| compound | symmetry | case | lab value | theory | computed direct band gap [eV] |
|---|---|---|---|---|---|
| MgZn2O3 | I-4m2, no. 119 | (001) in-plane biaxial strain of +2.4%, no out-of-plane cell relaxation | MgZn2O3 (alloy, P63mc): band gap = 3.99 eV (film, optical transmission) | HSE06 | 3.026 |
| ZnCl2 | Ibam, no. 72 | - | - | LDA | 3.835 |
| HfSSe | P3m1, no. 156 | shear strain of +1.5% between the [0001] and [1-100] directions | - | HSE06@PBE | 2.531 |
| Sc3InN4 | Cmmm | - | - | GLLB-SC | 2.363 |
| MgZnAsCl | P3m1, no. 156 | at 3 GPa | - | HSE06 | 0.576 |
| ZrGe2SiO8 | C2 | +3% biaxial strain in the (001) plane | - | HSE06@PBE | 6.285 |
| GaN | - | keeping the AlN lattice | unstrained GaN (P63mc): band gap = 3.4 eV (bulk) | r2SCAN | 2.988 |
| CaF2 | Fm-3m, no. 225 | under biaxial strain of -0.5% in the (111) plane | unstrained CaF2 (Fm-3m): smallest direct gap = 12.1 eV (far-UV reflectance) | PBE | 8.046 |
| half-Heusler LuNiBi | - | (001) in-plane biaxial strain of -1.5%, no out-of-plane cell relaxation | - | HSE06 | 1.232 |
| MgZn5O6 | Cm, no. 8 | - | - | LDA | 1.022 |
| MgSnO2 | Imma, no. 74 | +1.5% [010] uniaxial strain, lateral dimensions fixed | - | HSE06@PBE | 2.648 |
| MoSe2 | - | sheet | - | LDA | 1.632 |